Computed values

formula & space group & case & theory & remark & result & measured \\
\hline
IrLaP & I41md & selenium-for-phosphorus substitution (Se_P), 1/10 substitution & GGA-PBEsol & - & density of states within about 0.4 eV of the Fermi level 0.585 states/eV per atom & - \\
R8 silicon & R-3 & neutral lattice vacancy (V_Si) (site 1 of 2), 32-atom host supercell, chemical potentials taken from the elemental phases & DFT-LDA & doubtful: it includes the strain energy of another functional's geometry & formation energy 2.89 eV & - \\
WNb & Cmme & - & GGA-PBEsol & - & lattice constant a 3.191 Å; lattice constant b 4.538 Å; lattice constant c 9.102 Å; density 13.95 g/cm³; mean distance to the nearest neighbour 2.734 Å; shortest distance between two atoms 2.695 Å & - \\
GeP (germanium phosphide) & C2/m & - & PBE+D3(BJ) & - & hole mass (harmonic mean over directions) 0.173 m_e & - \\
ordered HfS0.5Se1.5 & P3m1 & iodine-for-sulfur substitution (I_S), 1/4 substitution & DFT-LDA & doubtful: it includes the strain energy of another functional's geometry & substitution energy 0.60 eV & - \\
half-Heusler NiTiSi & - & - & DFT-LDA & - & volume 13.6 Å³/atom & NiTiSi (Pnma): volume 13.19 Å³/atom (diffraction) \\
ordered Sn0.25Si0.25Ge0.5 & P3m1 & neutral lithium at an interstitial site (Li_i), 36-atom supercell & GGA-PBEsol & - & largest shift of a host atom 0.060 Å & - \\
CoNiF4 & Cmmm & - & CHGNet 0.3.0 (machine-learned potential) & - & volume 11.9 Å³/atom & - \\
WGeSi & I4mm & bismuth-for-silicon substitution (Bi_Si), 1/9 substitution & GGA-PBE & - & density of states within about 0.4 eV of the Fermi level 0.228 states/eV per atom & - \\
Ta2CaPbO6 & I-42m & nitrogen-for-oxygen substitution (N_O) (2-fold site), N doping level: 16.7% & GGA-PBE & - & lattice constant a 5.620 Å; lattice constant c 8.291 Å; mean distance from the doped site to its 2 nearest neighbours 1.995 Å; change in volume per atom -0.692 % & - \\
Hg3AsSe4I & P63mc & sheet, 1 layer & DFT-LDA & doubtful & ionization energy 5.95 eV & - \\
(0001)-oriented α-gallia surface & - & 4.5 Å slab & HSE06@PBE & - & computed smallest direct gap 4.130 eV & bulk Ga2O3 (α (corundum), R-3c): smallest direct gap 5.3 eV \\
3C-SiC & F-43m & - & r²SCAN & doubtful: it includes the strain energy of another functional's geometry & formation energy -0.36 eV/atom & formation enthalpy -65.3 kJ/mol (β, cubic, 298 K) \\
GeSb2Te4 (GST124) & R3m & sheet, 1 monolayer & rev-vdW-DF2 & - & mean distance to the nearest neighbour 2.980 Å; height between the outermost atoms 11.15 Å; lattice constant a 4.235 Å & - \\
TiHfN & Pmn21 & - & SevenNet-l3i5 (machine-learned potential) & - & volume 13.9 Å³/atom & - \\
2H-tungsten disulphide & P63/mmc & sheet, 1 monolayer & vdW-DF2 & - & ionization energy 6.02 eV & WS2 (R3m): ionisation energy 5.74 eV (film, 1 layer) \\
HgZn3Cd8S2Se10 & P1 & bismuth-for-selenium substitution (Bi_Se) (site 4 of 10), 1/10 substitution & RPBE & doubtful: it includes the strain energy of another functional's geometry & substitution energy 2.35 eV & - \\
CsCl-type rubidium bromide & Pm-3m & - & r²SCAN & - & volume 35.2 Å³/atom & RbBr (Fm-3m): volume 40.65 Å³/atom (diffraction) \\
PtHfSSe3 & Cm & sheet, 4 layers thick & r²SCAN & doubtful & electron affinity 4.89 eV & - \\
Sn3HfO8 & C2/m & nitrogen-for-oxygen substitution (N_O) (site 3 of 3), 1/16 substitution & GGA-PBE & - & net spin moment of the cell 1 μB; largest spin moment on one atom 0.312 μB & - \\
stishovite (silicon dioxide) & - & neutral silicon vacancy (V_Si), Si-rich limit, 24-atom supercell & RPBE & doubtful: it includes the strain energy of another functional's geometry & formation energy 12.95 eV & - \\
ordered Mg0.5Zn0.5SiN2 & P21 & neutral antisite silicon on the nitrogen sublattice (Si_N) (site 2 of 4), 32-atom host supercell, chemical potentials taken from the elemental phases & SevenNet-l3i5 (machine-learned potential) & - & formation energy 6.47 eV & - \\
ordered W0.25Mo0.75N & P-6m2 & neutral molybdenum vacancy (V_Mo) (site 1 of 2), 32-atom host supercell, chemical potentials taken from the elemental phases & rev-vdW-DF2 & doubtful: it includes the strain energy of another functional's geometry & formation energy 1.28 eV & - \\
ordered W0.5Mo0.5Se2 & Cc & - & PBE+D3(BJ) & - & formation energy -0.62 eV/atom & - \\